Computed values

Within DFT (PBEsol), Na2CuP (space group Cmcm, #63) is found to have a lattice constant a of 8.634 Å, a lattice constant b of 6.886 Å, a lattice constant c of 5.178 Å, a density of 3.031 g/cm³ and a mean distance to the nearest neighbour of 2.576 Å. As measured, Na2CuP (Cmcm) has a = 8.67, b = 6.98, c = 5.3 Å (diffraction, on the paper's own axes).
SnGe7Si2 (space group R3m) (+1% biaxial strain in the (0001) plane) was studied in PET-MAD-S 1.6 (machine-learned potential), where its energy relative to the unstrained cell equals 1.952 meV/atom and its mean in-plane stress, positive in tension equals 1.316 GPa.
Sn2PbSi (space group R3m) was studied in RPBE, where its density of states within about 0.2 eV of the Fermi level equals 0.147 states/eV per atom, its shear modulus (Hill average) equals 20.33 GPa, its Young's modulus (Hill average) equals 50.98 GPa, its elastic constant C11 equals 64.58 GPa, its elastic constant C12 equals 22.04 GPa and its elastic constant C13 equals 17.27 GPa.
PtAl2 (space group Fm-3m) (on the lattice of PtIn2) was studied in DFT (PBEsol), where its lowest optical phonon at the zone centre (negative if imaginary) equals 113.9 cm⁻¹.
Within DFT (PBE), yttrium tantalate (YTaO4) (space group P-4m2, #115) is found to have a theoretical band gap of 2.41 eV. In experiments on YTaO4 (P2/c), the optical gap is 5.1 eV (at an unstated temperature, from absorption and luminescence, on a powder).
ScYAl2O6 (space group Fm-3m, #225) was studied in MACE-MPA-0 (machine-learned potential), where its shear modulus (Hill average) equals 125.2 GPa, its Young's modulus (Hill average) equals 311.4 GPa, its elastic constant C11 equals 375.7 GPa, its elastic constant C12 equals 115.7 GPa and its elastic constant C44 equals 122.2 GPa.
Within PBE0, PbFCl-type yttrium oxychloride (cell parameters taken from PrOCl) is found to have a theoretical band gap of 7.35 eV.
Within WC, TaMoCo6 (space group P4/mmm) (+4.5% biaxial strain in the (001) plane) is found to have a density of states within about 0.2 eV of the Fermi level of 0.904 states/eV per atom, a spin polarisation near the Fermi level of -26.41 % and a largest spin moment on one atom of 0.643 μB.
Within DFT (PBE), ScInGa2O6 (space group P3m1, #156) is found to have a theoretical band gap of 1.95 eV.
In5P4As (space group R3m) (+1.5% biaxial strain in the (0001) plane) was studied in DFT (PBE), where its volume equals 27.7 Å³/atom.
Within HSEsol, Li4SrSe2I2 (space group P4/mmm) (-1% uniaxial strain along [110]) is found to have a theoretical smallest direct gap of 2.950 eV.
Within DFT (PBE), YScIn2N4 (space group Pmmm) (Pmm2 order with 62% unlike pairs) is found to have an energy relative to the Pmm2 order with 46% unlike pairs of 23.75 meV/atom.
AgIr3Ni2 (space group P3m1, #156) was studied in DFT (r2SCAN), where its net magnetic moment equals 0.31 μB/atom.
Within DFT (PBEsol), TiNiGe2Si2 (space group C2) (at 10 GPa) is found to have a volume of 13.2 Å³/atom.
TaWS2Se2 (space group P3m1, #156) was studied in r2SCAN+D3(BJ), where its theoretical band gap equals 0.00 eV.
polar orthorhombic hafnia (space group Pca2_1, #29) (+2.4% [100] uniaxial strain) was studied in DFT (PBE), where its theoretical smallest direct gap equals 4.695 eV. In experiments on unstrained HfO2 (monoclinic, P21/c), the smallest direct gap is 5.61 eV (powder, 300 K, diffuse reflectance).
Ba2ZrSnO6 (space group P4/mmm, #123) was studied in DFT (PBE) (remark: doubtful: it includes the strain energy of another functional's geometry), where its formation energy equals -2.78 eV/atom.
Pt3NiGeSi3 (space group Pm, #6) (+3% [001] uniaxial strain) was studied in DFT (r2SCAN), where its lattice constant a equals 5.474 Å, its lattice constant b equals 3.520 Å, its lattice constant c equals 6.152 Å, its density equals 11.22 g/cm³, its mean distance to the nearest neighbour equals 2.410 Å and its shortest distance from Ge to its first shell of neighbours equals 2.438 Å.
Within MACE-MPA-0 (machine-learned potential), GaAl2N2As (space group Imm2, #44) is found to have a volume of 13.9 Å³/atom.
Ge3Si3N8 (space group R3, #146) (+1% [0001] uniaxial strain) was studied in HSE06@PBE, where its theoretical smallest direct gap equals 4.356 eV.
Within PET-OMAD-S (machine-learned potential), niobium phosphide (NbP) (space group I4_1md, #109) (biaxial ε∥ = +1.6%, (001) plane) is found to have a volume of 15.8 Å³/atom.
Na4B2O5 (space group C2/c, #15) (under biaxial strain of +2% in the (100) plane, other dimensions fixed) was studied in DFT (PBE), where its theoretical smallest direct gap equals 3.503 eV.
Within DFT (r2SCAN), Pb3HfTi2O9 (space group Cm, #8) is found to have a lowest optical phonon at the zone centre (negative if imaginary) of 39.58 cm⁻¹.
Cs2CdPbBr6 (space group P4/mmm) (-1.5% biaxial strain in the (100) plane) was studied in DFT (LDA), where its energy relative to the unstrained cell equals 3.895 meV/atom and its mean in-plane stress, positive in tension equals -1.241 GPa.